Computed values

1. marcasite CrSb2 (010), 10.1 Å thick film: DFT-PBEsol theoretical band gap 0.00 eV [expt.: bulk CrSb2 (Pnnm): band gap = 0.1 eV (single crystal, activated resistivity)]
2. wolframite-type MgWO4 (001) (space group P2/c), 4.9 Å thick film: HSE06@PBE theoretical band gap 6.32 eV [expt.: MgWO4 (P2/c): optical gap = 4.17 eV (at an unstated temperature, by ultraviolet–visible spectroscopy, on a sample made by solid-state reaction)]
3. SnPtS4 (space group C2/m), 2D form, 2 ML: PBE0@PBE theoretical band gap 2.49 eV
4. Sn2S3Se (space group Pmc2_1), 2D form, 1 monolayer: PBE0@PBE theoretical band gap 2.50 eV